Calculated properties

r2SCAN0 predicts that BaTa2O6 in P-31m has a theoretical smallest valence-to-conduction band separation at the same k-point of 7.28 eV, a mass per unit volume of 7.08 g/cm3 and a formation energy with respect to competing phases of 15 meV per atom. When BaTa2O6 (hexagonal, P6/mmm) is measured, the density is 7.65 g/cm³ (experimental density). When BaTa2O6 (tetragonal, P4/mbm) is measured, the band gap is 3.8 eV.
HSE06 predicts that ZnTiNb2O8 in P2 has a theoretical smallest valence-to-conduction band separation at the same k-point of 4.27 eV, a theoretical band gap with SOC of 4.22 eV, a mass per unit volume of 5.37 g/cm3 and a formation energy with respect to competing phases of 29 meV per atom.
HSE06 gives LaCu7O12 in Im-3 a theoretical smallest valence-to-conduction band separation at the same k-point of 1.96 eV, a mass per unit volume of 6.69 g/cm3 and a formation energy with respect to competing phases of 203 meV per atom.
HSE06 predicts that Zr2ON2 in C2/m has a theoretical smallest valence-to-conduction band separation at the same k-point of 3.16 eV and a theoretical band gap with SOC of 2.89 eV.
HSE06 gives YSeS in Immm a theoretical smallest valence-to-conduction band separation at the same k-point of 1.64 eV.
HSE06 gives Pr2Zr2O7 in Fd-3m (remark: 4f levels left out) a theoretical smallest valence-to-conduction band separation at the same k-point of 5.39 eV and a theoretical band gap with SOC of 5.34 eV.
HSE06 gives LaY3O6 in Ia-3 a theoretical smallest valence-to-conduction band separation at the same k-point of 5.56 eV, a theoretical band gap with SOC of 5.46 eV, a mass per unit volume of 5.32 g/cm3 and a formation energy with respect to competing phases of 26 meV per atom.
HSE06 predicts that CuPt-ordered Ga2AsP has a theoretical smallest valence-to-conduction band separation at the same k-point of 1.86 eV and a theoretical band gap with SOC of 1.76 eV. In experiments on GaP0.5As0.5 (alloy, F-43m), the smallest direct gap is 2.04 eV (polycrystal, 1e+17 carriers per cm³, 300 K, electroreflectance) and the band gap is 2.05 eV.
HSE06 gives Ag2CdSiTe4 in I-42m a theoretical smallest valence-to-conduction band separation at the same k-point of 1.11 eV and a theoretical band gap with SOC of 0.88 eV.
HSE06 predicts that NaBaNdWO6 in F-43m (remark: 4f levels left out) has a theoretical smallest valence-to-conduction band separation at the same k-point of 3.88 eV and a theoretical band gap with SOC of 3.82 eV.
r2SCAN+rVV10 predicts that Na4BaBi2 in R-3m has a theoretical smallest valence-to-conduction band separation at the same k-point of 0.70 eV.
HSE06 gives BaSr2O3 in P-3m1 a theoretical smallest valence-to-conduction band separation at the same k-point of 4.15 eV and a theoretical band gap with SOC of 4.10 eV.
HSE06 gives Ruddlesden–Popper Sr3Ti2O7 in I4/mmm a theoretical smallest valence-to-conduction band separation at the same k-point of 3.76 eV, a mass per unit volume of 5.08 g/cm3 and a formation energy with respect to competing phases of -2 meV per atom.
HSE06 predicts that double perovskite Sr2NdTaO6 (remark: 4f levels left out) has a theoretical smallest valence-to-conduction band separation at the same k-point of 5.44 eV.
HSE06 predicts that Ba(SCN)2 in C2/c has a theoretical smallest valence-to-conduction band separation at the same k-point of 5.14 eV and a theoretical band gap with SOC of 5.12 eV.
HSE06 predicts that Ag3AsSe4 in Pmn2_1 has a theoretical smallest valence-to-conduction band separation at the same k-point of 0.97 eV.
HSE06 gives Ba5Al6O14 in Cmc21 a theoretical smallest valence-to-conduction band separation at the same k-point of 5.58 eV, a theoretical band gap with SOC of 5.42 eV, a mass per unit volume of 4.65 g/cm3 and a formation energy with respect to competing phases of 71 meV per atom.
HSE06 gives TlCuHfS3 in Cmcm a theoretical smallest valence-to-conduction band separation at the same k-point of 1.80 eV, a mass per unit volume of 6.90 g/cm3 and a formation energy with respect to competing phases of -52 meV per atom.
r2SCAN+rVV10 predicts that COS in R3m has a theoretical smallest valence-to-conduction band separation at the same k-point of 5.18 eV.
r2SCAN+rVV10 predicts that KGaTe2 in Fdd2 has a theoretical smallest valence-to-conduction band separation at the same k-point of 1.88 eV.
HSE06 gives MoTeSe in Pnma a theoretical smallest valence-to-conduction band separation at the same k-point of 1.49 eV.
HSE06 gives tetradymite-type Sb2Te2Se a theoretical smallest valence-to-conduction band separation at the same k-point of 0.36 eV. Experimentally, Sb2Te2Se (R-3m) has a band gap of 0.34 eV (296 K, optical transmission).
HSE06 gives Sr3SbBO3 in P6_3/mmc a theoretical smallest valence-to-conduction band separation at the same k-point of 3.03 eV.
HSE06 predicts that La3NdHf4O14 in R-3m (remark: 4f levels left out) has a theoretical smallest valence-to-conduction band separation at the same k-point of 5.85 eV.